Formula, Space group, Case, measured, Method, Remark, Result
MgHg4S5, I-4, -3% uniaxial strain along [110], -, DFT-PBEsol, doubtful: the gap is so narrow that the bands may be crossed or inverted, calculated smallest direct gap 0.107 eV
ScVAs2Cl2, Pm, -, -, DFT-PBE, -, calculated band gap 0.40 eV
potassium vanadium oxide KVO2, P4/mmm, -, -, DFT-PBEsol, -, net moment 0.50 μB/atom
tungsten titanium nitride WTiN2, P3m1, -, -, PET-OMat-S (machine-learned potential), -, energy of formation -0.96 eV/atom
calcium vanadium silver oxide CaV4Ag3O12, Im-3, -, -, PBE+U, -, net moment 0.05 μB/atom
copper fluoride CuF2, Pbca, -, -, LDA+U, -, net moment 0.00 μB/atom
CdZnO2, P4/mmm, -, -, rev-vdW-DF2, -, volume 12.3 Å³/atom
intermetallic Co2PtPd3Ni6, Pmm2, -, -, EAM (force field), without LO-TO splitting, top optical phonon 280 cm-1
CsPbClI2, Pmmm, -, -, DFT-PBE, -, calculated smallest direct gap 2.447 eV
titanium niobium aluminum carbide Ti2NbAlC2, P3m1, at 9 GPa, -, SevenNet-0 (machine-learned potential), -, volume 12.5 Å³/atom
intermetallic Ag5CuSn2, Pm, -1% uniaxial strain along [001], -, DFT (LDA), -, lattice constant a 5.015 Å; lattice constant b 4.638 Å; lattice constant c 5.807 Å; density 10.33 g/cm³; mean distance to the nearest neighbour 2.817 Å; shortest distance from Cu to its first shell of neighbours 2.808 Å
Co2OS, P-4m2, no spin, -, PW91, -, density of states within about 0.4 eV of the Fermi level 1.237 states/eV per atom
Ni2B, I4/mcm, "+2% biaxial strain in the (110) plane, other dimensions held", -, DFT-PBE, -, "density of states within about 0.2 eV of the Fermi level 0.646 states/eV per atom; energy relative to the unstrained cell 11.64 meV/atom; mean in-plane stress, positive in tension 10.08 GPa"
CsCl-type FeRh, -, -, "saturation moment per atom 1.85 μB (CsCl-type, polycrystal, 52.0 at.% Rh; high-temperature ferromagnetic phase, extrapolated to 0 K, magnetization)", MS2, -, net moment 2.18 μB/atom
Sb2Se3, -, 2D slab, -, HSE06@PBE, -, calculated band gap 1.22 eV
magnesium cadmium zinc oxide Mg2CdZn3O6, Cm, -2.25% uniaxial strain along [001], -, DFT-r2SCAN, doubtful: two programs disagree under PBEsol, hole mass (harmonic mean over directions) 0.915 m_e
intermetallic CuPd2AuSn2, P-3m1, at 5 GPa, -, DFT-r2SCAN, -, lattice constant a 4.575 Å; lattice constant c 5.474 Å; density 11.90 g/cm³; mean distance to the nearest neighbour 2.681 Å; shortest distance from Sn to its first shell of neighbours 2.653 Å; longest distance from Sn to its first shell of neighbours 3.043 Å
Ni4Al3Pt, Im-3m, -, -, PET-OMat-S (machine-learned potential), without LO-TO splitting, top optical phonon 326 cm-1
barium cadmium bismuth fluoride BaCdBiF, P4/nmm, -, -, DFT-r2SCAN, doubtful: it includes the strain energy of another functional's geometry, energy of formation -1.95 eV/atom
CsSr2AsCl2, P-6m2, -, -, DFT-PBE, -, volume 35.3 Å³/atom
titanium rhenium sulfide TiReS4, -, "2D slab, +1.5% biaxial strain in its plane", -, DFT-PBEsol, -, mean distance to the nearest neighbour 2.381 Å; height between the outermost atoms 3.046 Å; shortest distance from Ti to its first shell of neighbours 2.392 Å; longest distance from Ti to its first shell of neighbours 2.467 Å
indium gallium aluminum oxide InGaAl2O6, R3, -, -, MACE-MPA-0 (machine-learned potential), without LO-TO splitting, top optical phonon 670 cm-1
ScBN2, P3m1, at 5 GPa, -, PBE0, -, calculated band gap 3.97 eV
strontium ruthenium niobium oxide Sr2RuNbO6, I4/m, -1.6% biaxial strain in the (001) plane, -, MACE-MPA-0 (machine-learned potential), -, "energy relative to the unstrained cell 4.537 meV/atom; mean in-plane stress, positive in tension -3.607 GPa"
ordered Ge0.5Si0.5O2, P21, +0.75% biaxial strain in the (001) plane, -, DFT-PBEsol, doubtful, hole mass (harmonic mean over directions) 2.707 m_e
Mg2LaSbO6, R-3, -, -, GW (G₀W₀@PBEsol), -, calculated band gap 5.40 eV
ordered Sn0.3Si0.7, R3m, "-3% biaxial strain in the (0001) plane, other dimensions held", -, DFT-PBE, -, density of states within about 0.2 eV of the Fermi level 0.089 states/eV per atom
intermetallic YVAl6, Cmcm, Amm2 order with 100% unlike pairs, -, DFT-PBEsol, -, density 3.763 g/cm³; mean distance to the nearest neighbour 2.769 Å; lattice constant a 5.641 Å; lattice constant b 16.86 Å; lattice constant c 5.599 Å
titanium cobalt arsenide TiCo2As12, C2/c, -, -, DFT-PBE, -, volume 18.5 Å³/atom
intermetallic RhCo4Ag, P-6, -, -, MACE-MPA-0 (machine-learned potential), without LO-TO splitting, top optical phonon 215 cm-1
wurtzite InN, -, -, volume 15.39 Å³/atom (diffraction), DFT-r2SCAN, -, volume 15.6 Å³/atom
cobalt nickel boride CoNi2B3, Cmcm, -, -, DFT (LDA), -, calculated band gap 0.00 eV